PBEsol run on AlCu2Mg8Zn (P422, #89) finished: cell volume per atom = 19 Å³ per atom
rMS-RPBEl run on Br4InKRb2 (P2/m, #10) finished: cell volume per atom = 44 Å³ per atom
GFN1-xTB (tight binding) run on Mo3S3Se2Te (P3m1, #156), -0.8% uniaxial strain along [1-100] (remark: doubtful: it relaxed to a cell whose proportions differ from the given one's by over 8%) finished: cell volume per atom = 18 Å³ per atom
r²SCAN run on Cu2MgS2Se2Si (C2, #5) finished: cell volume per atom = 20 Å³ per atom
HSE06 run on BaNbSbO6 (Cm) finished: cell volume per atom = 16 Å³ per atom
PET-OMAD-S (machine-learned potential) run on ordered Ga0.25Al0.75As0.75P0.25 (R3m, #160) finished: cell volume per atom = 22 Å³ per atom
r²SCAN-L run on antifluorite dimagnesium germanide finished: cell volume per atom = 21 Å³ per atom
MACE-MPA-0 (machine-learned potential) run on ClCs3O4Te (P-43m, #215) finished: cell volume per atom = 31 Å³ per atom
r²SCAN run on HgNi (Pm-3m, #221), -2.25% biaxial strain in the (001) plane finished: cell volume per atom = 15 Å³ per atom [measured: unstrained HgNi (P4/mmm): volume 13.99 Å³/atom (diffraction)]
vdW-DF-C09 run on V2MoTe6 (C2/m) finished: cell volume per atom = 24 Å³ per atom
PET-MAD-S 1.6+D3(BJ) (machine-learned potential) run on LaH2Br (R-3m), at 6 GPa finished: cell volume per atom = 16 Å³ per atom
HSE06 run on ordered Mg0.4Hg0.2Zn0.4Se (R3m, #160), +3% uniaxial strain along [11-20] finished: cell volume per atom = 26 Å³ per atom
PBEsol run on 4H-SiC (P63mc), +2.4% uniaxial strain along [11-20] finished: cell volume per atom = 11 Å³ per atom [measured: unstrained SiC (24-layer polytype, R3m): volume 10.37 Å³/atom (diffraction)]
PET-OMAD-S (machine-learned potential) run on ordered Mg0.2Zn0.8S (I-4, #82) finished: cell volume per atom = 20 Å³ per atom
WC run on CaS2Sn (P4/mmm, #123) (remark: doubtful: the k-mesh, or the interpolation on it, may be too coarse) finished: cell volume per atom = 23 Å³ per atom
SCAN run on 4H-germanium, +2.4% biaxial strain in the (11-20) plane finished: cell volume per atom = 24 Å³ per atom [measured: unstrained Ge (Fd-3m): volume 22.64 Å³/atom (298 K, diffraction)]